Calculated properties

tetragonal SiS2 (space group I-42d)
functional: DFT-r2SCAN
average volume per atom: 22.3 Å^3/atom
experiment: volume = 21.34 Å³/atom (diffraction)

strontium dioxide (space group Immm), -2% [100] uniaxial strain
functional: DFT-PBEsol
average volume per atom: 14.9 Å^3/atom
experiment: unstrained SrO2 (I4/mmm): volume = 13.76 Å³/atom (diffraction)

Cu1 Ge1 Si1 Ta1 (space group P4/nmm)
functional: MS-B86bl
average volume per atom: 14.4 Å^3/atom

bcc molybdenum, ε_biax = -0.8% in the (110) plane
functional: DFT-PBEsol
average volume per atom: 15.2 Å^3/atom
experiment: unstrained Mo (Im-3m): volume = 15.57 Å³/atom (diffraction)

Hf1 S6 Sn2 (space group R-3), at 1 gigapascals
functional: r2SCAN+D3(BJ)
average volume per atom: 22.3 Å^3/atom

Cd3 Mn3 S2 Se4 (space group P-3m1)
functional: PET-OMat-S (machine-learned potential)
remark: not the ground state
average volume per atom: 21.0 Å^3/atom

ordered Hg0.2Zn0.8Te (space group I-4m2), at 4 gigapascals
functional: TM
remark: doubtful: the cell isn't fully relaxed
average volume per atom: 27.2 Å^3/atom

As2 In4 P1 Sb1 (space group R3m)
functional: DFT-PBEsol
average volume per atom: 29.1 Å^3/atom